Calculated properties

Formula	Symmetry	Case	lab value	Functional	Remark	Result
Mo2 S3 Te1	Pmn21, no. 31	-	-	optB86b-vdW	-	calculated smallest direct gap 1.115 eV
Hf1 Ru1	Pm-3m, no. 221	on the lattice of HfCo	-	DFT-PBEsol	-	density of states within about 0.2 eV of the Fermi level 0.223 states/eV per atom; mean Fermi velocity 8.417 10⁵ m/s; shear modulus (Hill average) 133.5 GPa; Young's modulus (Hill average) 350.7 GPa; elastic constant C11 534.2 GPa; elastic constant C44 115.6 GPa
As1 Bi1 K4 Zn1	R3m, no. 160	+1% biaxial strain in the (10-10) plane, other dimensions held	-	optB88-vdW	-	calculated band gap 0.40 eV
ZrAl2Sn	Pmm2	-2% uniaxial strain along [100]	-	PET-OMat-S (machine-learned potential)	-	volume 20.1 Å³/atom
As7 Ga3 In4	R3m, no. 160	R3m order with 43% unlike pairs	-	PET-OMAD-S+D3(BJ) (machine-learned potential)	-	volume 25.1 Å³/atom
Co1 Fe1 Ni1 Pt1	Pmmm, no. 47	-	-	DFT-PBE	-	formation energy -0.14 eV/atom
Li8HfO6	R-3	at 2.5 GPa	-	LAK	-	hole mass (harmonic mean over directions) 1.379 m_e
Al1 As6 Ga1 In4	P3m1, no. 156	-	-	DFT-PBEsol	-	formation energy -0.22 eV/atom
Ca1 Cd2 Sb2	P-3m1, no. 164	-	volume 28.44 Å³/atom (diffraction)	DFT-PBEsol	-	volume 27.9 Å³/atom
Ba4 O12 Sn3 Zr1	Im-3m, no. 229	-	-	SevenNet-0 (machine-learned potential)	-	lowest optical phonon at the zone centre (negative if imaginary) 77.28 cm⁻¹
Al3 In1	Pm-3m, no. 221	+1.5% biaxial strain in the (111) plane, other dimensions held	-	DFT (LDA)	-	density of states within about 0.2 eV of the Fermi level 0.456 states/eV per atom; mean Fermi velocity 12.06 10⁵ m/s; mean in-plane stress, positive in tension 2.024 GPa
Co1 Cu1 Ni1	C2, no. 5	-	-	r2SCAN+rVV10	-	calculated band gap 0.00 eV
Pt1 S4 Sn1	C2/m, no. 12	on the lattice of SnPtSe4	-	PBE+D3(BJ)	-	mean distance to the nearest neighbour 2.467 Å; mean distance from the S site to its 3 nearest neighbours 2.544 Å
Ag3AuCl4	P-43m	-	-	GFN1-xTB (tight binding)	-	volume 27.7 Å³/atom
B1 P2 Sb1	P3m1, no. 156	at 1.5 GPa	-	rev-vdW-DF2	-	calculated band gap 0.00 eV
CsCl-type LiHg	-	+0.75% uniaxial strain along [110]	-	DFT-PBEsol	-	density of states within about 0.2 eV of the Fermi level 0.296 states/eV per atom; mean Fermi velocity 12.13 10⁵ m/s; energy relative to the unstrained cell 0.168 meV/atom; uniaxial stress, positive in tension 0.301 GPa
Bi1 In3 Se1 Te5	Cm, no. 8	-	-	MACE-MPA-0+D3(BJ) (machine-learned potential)	-	lowest optical phonon at the zone centre (negative if imaginary) 19.95 cm⁻¹
Ge1 Hf1 O6 Sc2	R-3, no. 148	at 3 GPa	-	DFT-r2SCAN	-	lattice constant a 5.492 Å; lattice constant c 14.91 Å; density 5.590 g/cm³; mean distance to the nearest neighbour 2.056 Å; mean distance from the Ge site to its 6 nearest neighbours 2.318 Å
Si5 Ta1 W3	Cm, no. 8	-	-	DFT-PBEsol	-	volume 14.4 Å³/atom
γ-gallium monoselenide	-	-	band gap 2.1 eV (Photoluminescence)	GW (G0W0 from PBE)	-	calculated smallest direct gap 1.709 eV
γ-magnesium dihydride	-	+1% biaxial strain in the (001) plane	-	DFT-HSE06	-	calculated band gap 4.84 eV
anatase (titanium(IV) oxide)	-	-1% uniaxial strain along [001]	unstrained TiO2 (anatase, I41/amd): smallest direct gap 3.98 eV (experiment quoted from earlier work)	DFT-HSE06	-	calculated smallest direct gap 3.954 eV
HfZrO4 (hafnium zirconate)	Cmmm, no. 65	-	-	SevenNet-l3i5 (machine-learned potential)	without LO-TO splitting	highest zone-center phonon frequency 759 cm-1
Mo1 S8 W3	P-6m2, no. 187	-	Mo0.25W0.75S2 (alloy, P63/mmc): optical gap 1.9 eV (1 layer, reflectance contrast at room temperature)	HSE06@PBE	-	calculated band gap 1.41 eV
Ga1 In3 N4	Cm, no. 8	-	-	DFT-PBE	-	lattice constant a 12.82 Å; lattice constant b 3.485 Å; lattice constant c 6.052 Å; density 6.536 g/cm³; mean distance to the nearest neighbour 2.074 Å; β of the conventional cell 117.9 °
As1 In2 Sb1	P-4m2, no. 115	-	-	DFT-PBE	-	lowest optical phonon at the zone centre (negative if imaginary) 42.74 cm⁻¹
HfTiO4	Pc	+1% biaxial strain in the (001) plane, other dimensions held	-	PET-OMat-S (machine-learned potential)	-	energy relative to the unstrained cell 3.196 meV/atom; mean in-plane stress, positive in tension 4.545 GPa
Al1 Fe2 Mo1	I4/mmm, no. 139	-	-	DFT-PBE	-	net magnetic moment 0.00 μB/atom
Ba1 Cr2 O6 Sr1	Fm-3m, no. 225	-	-	vdW-DF2	-	density of states within about 0.2 eV of the Fermi level 0.754 states/eV per atom; largest spin moment on one atom 1.670 μB
Ga1 In2 P3	Imm2, no. 44	+4.5% shear strain between [010] and [001]	-	DFT-r2SCAN	-	energy relative to the unstrained cell 7.963 meV/atom; shear stress 2.380 GPa
Cr1 F6 K2 Mg1	I4/mmm, no. 139	at 2.5 GPa	-	DFT-PBE	-	volume 13.8 Å³/atom
TaWMoAs3	Amm2	-	-	PET-MAD-S 1.6 (machine-learned potential)	-	lowest optical phonon at the zone centre (negative if imaginary) 67.87 cm⁻¹